First-principles data

compound & symmetry & case & method & remark & result & measured \\
\hline
2H-CuInO2 & - & - & SevenNet-0 (machine-learned potential) & - & mean atomic volume 14.2 Å³/atom & CuInO2 (R-3m): volume = 13.60 Å³/atom (diffraction) \\
Hg2SSe & P3m1, No. 156 & - & GGA-PBEsol & doubtful & Hill-averaged shear modulus GH 14.04 GPa; polycrystalline Young's modulus (Hill) 38.81 GPa; C11 74.01 GPa; C12 48.90 GPa; C13 39.61 GPa; C33 87.93 GPa & - \\
hcp Lu & - & - & PET-OMat-S (machine-learned potential) & - & mean atomic volume 29.5 Å³/atom & volume = 29.69 Å³/atom (diffraction) \\
6H-CSi & - & (0001) in-plane biaxial strain of +4.5%, no out-of-plane cell relaxation & GFN1-xTB (tight binding) & - & conduction-band effective mass 0.63 m_0 & unstrained CSi (6H, P63mc): electron mass = 0.69 m_e \\
Cl2Li5PS4 & Amm2, No. 38 & under biaxial strain of +1% in the (001) plane & GLLB-SC & doubtful & mh* (harmonic average over directions) 1.676 m_0 & - \\
rock-salt NZr & Fm-3m, No. 225 & ε_[001] = -1.6%, uniaxial & GGA-PBE & without LO-TO splitting & highest-frequency Γ mode without LO–TO splitting 519 cm⁻¹ & - \\
Al2Fe2MnO7 & Cc, No. 9 & - & r²SCAN & - & largest local magnetic moment (spin contribution) 4.520 μ_B & - \\
O4Sn3Zn & R3m, No. 160 & external pressure of 1 GPa & rev-vdW-DF2 & - & calculated E_gap 1.22 eV & - \\
CGeSi8Sn6 & Cm, No. 8 & ε_[001] = +1.6%, uniaxial & GGA-PBE & - & mean atomic volume 24.5 Å³/atom & - \\
GeC & R-3m & - & GGA-PBE & - & calculated Eg^dir 1.772 eV & - \\
BaO6Ru2Sr & Imm2, No. 44 & under biaxial strain of +0.5% in the (001) plane & GGA-PBE & - & net spin moment 0.39 μB/atom & - \\
α-ZrNI & Pmmn & - & PBE+D3(BJ) & - & lowest zone-center optical phonon frequency (negative if imaginary) 40.07 cm⁻¹ & - \\